Al7InP2As2Sb4 (Cm) was studied in PBE+D3, where its formation energy equals -0.3 eV atom⁻¹. A sheet of ordered Sb2Se0.5S2.5 (Cm) (number of layers: 1) was studied in r2SCAN+D4 (remark: doubtful: it includes the strain energy of another functional's geometry), where its formation energy equals -0.3 eV atom⁻¹. PbSnSSe (R3m) was studied in r²SCAN (remark: doubtful: it includes the strain energy of another functional's geometry), where its formation energy equals -0.5 eV atom⁻¹. FeSi-type CrSi was studied in GGA-PBEsol, where its formation energy equals -0.4 eV atom⁻¹. In the lab, CrSi (P213) shows a formation enthalpy of -13.1 kcal/mol (298 K). Sc2AlGa3N6 (C2/m) was studied in GGA-PBE (remark: doubtful: it includes the strain energy of another functional's geometry), where its formation energy equals -0.8 eV atom⁻¹. Within GGA-PBE, TiSi (Cmmm) is found to have a formation energy of -0.5 eV atom⁻¹. As measured, TiSi (orthorhombic, Pnma) has a formation enthalpy of -39.2 kcal/mol. Within r²SCAN, Pd3PtGe2Si2 (Cm) (remark: doubtful: it includes the strain energy of another functional's geometry) is found to have a formation energy of -0.5 eV atom⁻¹. Ca2Ni6P5 (I4/mmm) was studied in GGA-PBEsol, where its formation energy equals -0.8 eV atom⁻¹. LiTaO3 (C2/m) was studied in revPBE, where its formation energy equals -2.6 eV atom⁻¹. Measurements on LiTaO3 (rhombohedral, R3c) find a formation enthalpy of -1416 kJ/mol (powder, 298 K, oxide melt solution calorimetry with thermochemical cycle). Within PET-MAD-S 1.6 (machine-learned potential), LiAgF2 (P63/mmc) is found to have a formation energy of -2.2 eV atom⁻¹. NbMoW2Se8 (Pmm2) was studied in PBE+D3(BJ), where its formation energy equals -0.7 eV atom⁻¹. Zn2Ti3O8 (R-3m) was studied in GGA-PBEsol, where its formation energy equals -2.6 eV atom⁻¹.